First-principles data

Ni3Cu2Ga [Cmmm], ε_[001] = +3%, uniaxial by DFT (PBEsol) → volume 11 Å³/atom
CaIrGaSn [Cmc21], at 0.5 GPa by DFT (r2SCAN) → volume 21 Å³/atom
Pd2AuTe6 [P-31m], -1.2% (0001) biaxial strain by DFT (r2SCAN) → volume 25 Å³/atom
LiCoN [Pmn21] by DFT (PBEsol) → volume 9 Å³/atom
CO2 (carbon dioxide) [P42/mnm], at 8 GPa by r²SCAN+D3(BJ) → volume 10 Å³/atom; vs experiment: CO2 (Pa-3) at ambient pressure: volume = 14.82 Å³/atom (150 K, diffraction)
Au2GaPb2 [Cmc21], ε_[100] = -2.25%, uniaxial by DFT (PBEsol) → volume 25 Å³/atom
CsPdC2N2Br [I4/mmm], at 8 GPa by DFT (r2SCAN) → volume 20 Å³/atom
MgHg4S3Se2 [R3m] by DFT (r2SCAN) → volume 27 Å³/atom
BaPbTi2O6 [Amm2], at 20 GPa by DFT (PBEsol) → volume 11 Å³/atom
MgLaCuAsP [Cm] by PET-OMAD-S (machine-learned potential) → volume 21 Å³/atom
YAlB2O6 [R-3] by DFT (PBEsol) → volume 10 Å³/atom
Pd5Cu3 [P63/mcm] by r²SCAN+D3(BJ)-ATM → volume 14 Å³/atom